1. RuCoPd2Si8 (space group P2/m), at 2.5 GPa: PET-MAD-S 1.6 (machine-learned potential) volume 14.5 Å³ per atom
2. Ge₂SiN₄ (space group P2₁/m, monoclinic), +0.8% biaxial strain in the (001) plane: LDA volume 11.6 Å³ per atom
3. MnPt (space group Pm3̄m, cubic): PBE (remark: not the ground state) volume 15.3 Å³ per atom [observed: MnPt (P4/mmm): volume 13.79 Å³/atom (diffraction)]
4. zinc-blende BeSe (space group F-43m), -1% uniaxial strain along [110]: GFN1-xTB (tight binding) volume 16.9 Å³ per atom
5. PbSn₄Se₅ (space group I4/mmm, tetragonal), -1.2% uniaxial strain along [100]: PBE volume 28.1 Å³ per atom
6. AuAg₂CuIn₁₂ (space group Pmm2, orthorhombic), -0.8% biaxial strain in the (100) plane: PET-OMat-S (machine-learned potential) volume 25.4 Å³ per atom
7. InGa3SeS3 (space group P3m1), -3% uniaxial strain along [0001]: PET-OMAD-S+D3(BJ) (machine-learned potential) volume 21.5 Å³ per atom
8. IrCo2Si6 (space group P-3m1): PBEsol volume 13.4 Å³ per atom